DFT results

Calculations on tetragonal Al8Fe4U (space group I4/mmm, tetragonal) with r²SCAN yield a largest atomic moment of 2.22 μB, a magnetisation of 0.13 T, a size of the spin polarisation at Fermi level of 9 % and a lead of parallel spins over the best other order of -28 meV per magnetic atom. In the lab, it shows an ordered moment of 1.08 μB (for Fe, the antiferromagnetic component of a canted Fe moment, at 4.2 K, by neutron diffraction, on a single crystal).
Calculations on orthorhombic FeNbO8V2 (space group Immm, orthorhombic) with r2SCAN+U yield a largest atomic moment of 3.98 μB, a magnetisation of 0.00 T and a lead of parallel spins over the best other order of -23 meV per magnetic atom.